Compound  Space group  System  measured  Functional  Remark  Result
trigonal Bi2La3S  P-3m1  (11-20) face, t_film = 6.7 Å  -  r2SCAN meta-GGA  -  mean nearest-neighbour distance 3.076 Å; slab thickness between the outermost nuclei 5.006 Å; shortest nearest-neighbor distance 2.865 Å
tetragonal Ni4Ti3As4  I-42m  point defect Ge(As) (site 2 of 2), 1 out of 12  -  r2SCAN+rVV10  doubtful: it includes the strain energy of another functional's geometry  ΔE_sub 1.07 eV
orthorhombic BiAgSF2  Cmcm  -  -  r2SCAN meta-GGA  -  calculated largest eigenvalue gap in the neighborhood of the Fermi level 2.469 eV; calculated energy separation between the highest filled and lowest empty states 2.469 eV
monoclinic ordered Ga0.375Al0.625As  Pm  neutral point defect V(As) (site 3 of 8), 32-atom host supercell  -  r2SCAN meta-GGA  -  average outward displacement of the defect's nearest neighbors -0.175 Å; largest displacement of a host atom 0.533 Å
rhombohedral NiSr4O6  R-3c  -  -  MACE-MPA-0 (machine-learned potential)  -  bulk modulus 80 GPa
rhombohedral GaAuPd2Sc4  R-3m  -  -  GGA-PBEsol  -  mean atomic volume 18.1 Å^3/atom
orthorhombic Cu2MgSiS4  Pmn21  point defect Cr(Si), 1 out of 4  undoped Cu2MgSiS4 (Pmn21): band gap = 3.2 eV (powder, UV/Vis/NIR diffuse reflectance)  HSE06 hybrid DFT  doubtful  calculated largest eigenvalue gap in the neighborhood of the Fermi level 1.285 eV
rhombohedral ordered Cd0.8Zn0.2S0.2Se0.8  R3m  -  -  GGA-PBEsol  -  mean atomic volume 26.2 Å^3/atom
MnGaGe  P4/nmm  Zr substituting for Mn, 12.5% Zr  -  PBEsol+DMFT  -  largest lasting magnetic moment of any d shell in the paramagnetic regime 2.648 Bohr magnetons; max. instantaneous d moment 3.056 Bohr magnetons
TaNbCo5Ni  P4/mmm  neutral Ni vacancy, 32-atom cell, from the pure elements  -  r2SCAN+rVV10  doubtful: it includes the strain energy of another functional's geometry  E_form 2.41 eV
orthorhombic AlPd4Ti3  Pmma  neutral point defect V(Ti) (site 3 of 3), relative to the pure elements, supercell of 32 atoms  -  AM05  doubtful: it includes the strain energy of another functional's geometry  E_form 1.69 eV
tetragonal AlNiCo2  I-4m2  (100) face, t_film = 3.6 Å  -  GGA-PBEsol  -  electronic DOS in a window of about ±0.2 eV centered on the Fermi energy 1.256 states/eV per atom; spin polarization near EF -60.56 %; maximum local spin moment 1.602 Bohr magnetons
monoclinic Zr2MnIn2S6  C2/m  (010) face, t_film = 10.9 Å  -  r2SCAN+rVV10  not the ground state  electron affinity 4.39 eV
tetragonal GaZn7La2  P-4m2  neutral point defect V(Zn) (site 3 of 5), relative to the pure elements, supercell of 30 atoms  -  rev-vdW-DF2  doubtful: it includes the strain energy of another functional's geometry  E_form 0.97 eV
Sc2MnRh5B2  P4/mbm  Co substituting for Mn, 1 in 4  -  GGA-PBEsol  not the ground state  ΔE_sub 0.69 eV
half-Heusler NiZrGe  F-43m  point defect Sb(Ge), 1 out of 8  -  GGA-PBEsol  -  calculated largest eigenvalue gap in the neighborhood of the Fermi level 0.730 eV; calculated energy separation between the highest filled and lowest empty states 0.000 eV